DFT results

AuNi2Sn intermetallic in P-6m2 / SevenNet-l3i5 (machine-learned potential) / atomic volume: 16.9 Å^3/atom
MgZn3S3Se in Pm / PET-MAD-S 1.6 (machine-learned potential) / atomic volume: 21.1 Å^3/atom
MnRu6Al in P4/mmm / PET-OMat-S (machine-learned potential) / atomic volume: 13.6 Å^3/atom
Ni6BSi2 in P-62m / DFT (PBEsol) / atomic volume: 10.0 Å^3/atom; vs experiment: volume 10.38 Å³/atom (diffraction)
Ga2AsSb in R3m / DFT (PBEsol) / atomic volume: 25.6 Å^3/atom
H4CoO2Cl2 in Immm / r2SCAN meta-GGA (remark: doubtful: the cell's symmetry or starting geometry may have kept it from a lower structure) / atomic volume: 13.2 Å^3/atom; vs experiment: H4CoO2Cl2 (C2/m): volume 12.24 Å³/atom (298 K, diffraction)
cubic In2CdS4 / CHGNet 0.3.0 (machine-learned potential) / atomic volume: 24.0 Å^3/atom; vs experiment: volume 22.48 Å³/atom (diffraction)
CdZnTe2 (cadmium zinc telluride) in I-42d / DFT (PBE) / atomic volume: 33.2 Å^3/atom
Fe2CoPt2Ir3 intermetallic in Pmm2 / DFT (PBEsol) / atomic volume: 13.2 Å^3/atom
Sc4AlN5 (scandium aluminum nitride) in C2/m / DFT-LDA / atomic volume: 10.4 Å^3/atom
Mg2ZnO3 (magnesium zinc oxide) in P3m1, -2.4% isotropic strain within the (0001) plane / DFT (PBEsol) / atomic volume: 11.6 Å^3/atom
Sr2AlNbO6 (strontium aluminum niobium oxide) in P4/mmm, -1.6% isotropic strain within the (001) plane / optB88-vdW / atomic volume: 12.0 Å^3/atom
t-Te, -0.8% isotropic strain within the (0001) plane / r²SCAN+D3(BJ) / atomic volume: 33.6 Å^3/atom; vs experiment: unstrained Te (P3221): volume 33.77 Å³/atom (diffraction)
MoC in P63/mmc / DFT (PBE) / atomic volume: 10.5 Å^3/atom
Ba2PSbO6 in Fm-3m / DFT-LDA / atomic volume: 12.8 Å^3/atom
CoAu2Cu3 intermetallic in P2/m, +1% isotropic strain within the (001) plane / EAM (force field) / atomic volume: 13.7 Å^3/atom
EuSrGd4O8 in Pmc21 / PBE+U / atomic volume: 15.6 Å^3/atom
Li3ZnSn intermetallic in R3m, [0001] axis strained uniaxially by +1.2% / DFT (PBE) / atomic volume: 17.2 Å^3/atom
AgAlO2 (silver aluminum oxide) in Pna21, -1.2% isotropic strain within the (010) plane / MACE-MPA-0 (machine-learned potential) / atomic volume: 13.1 Å^3/atom; vs experiment: unstrained AgAlO2 (Pna21): volume 12.73 Å³/atom (diffraction)
MnTe (manganese telluride) in Fm-3m, +0.5% isotropic strain within the (111) plane / SevenNet-0 (machine-learned potential) (remark: not the ground state) / atomic volume: 24.1 Å^3/atom; vs experiment: unstrained MnTe (P63/mmc): volume 25.25 Å³/atom (diffraction)
Sn3CuO4 in P4mm / PBE+D3(BJ) / atomic volume: 17.0 Å^3/atom
Zr3TiS5Se3 in P3m1 / rVV10 / atomic volume: 23.3 Å^3/atom
Fe6SnAs in P-6m2 / CHGNet 0.3.0 (machine-learned potential) / atomic volume: 13.0 Å^3/atom
GeC in Pm, [100] axis strained uniaxially by -1% / DFT (PBE) / atomic volume: 12.7 Å^3/atom
Sc3InN4 (scandium indium nitride) in R-3m / DFT (PBE) / atomic volume: 11.9 Å^3/atom
SnSiGe2 in Pm, Pm ordering, 44% unlike pairs / GFN1-xTB (tight binding) / atomic volume: 25.4 Å^3/atom
Ga4As3Bi in Pmm2 / DFT (PBE) / atomic volume: 26.1 Å^3/atom
Ba2Cd2BiAsF2 in P4mm, -1% biaxial strain in the (001) plane / DFT (PBE) / atomic volume: 25.6 Å^3/atom
NaCuO (sodium copper oxide) in I4/mmm / SevenNet-l3i5 (machine-learned potential) / atomic volume: 15.5 Å^3/atom; vs experiment: volume 15.27 Å³/atom (diffraction)
orthorhombic NbPO5 / DFT (PBEsol) / atomic volume: 14.7 Å^3/atom; vs experiment: volume 14.25 Å³/atom (diffraction)
B13C2 in R-3m, +1.5% biaxial strain in the (10-10) plane / MACE-MPA-0 (machine-learned potential) / atomic volume: 7.6 Å^3/atom
Mo2Co intermetallic in Fm-3m / SevenNet-0 (machine-learned potential) / atomic volume: 15.7 Å^3/atom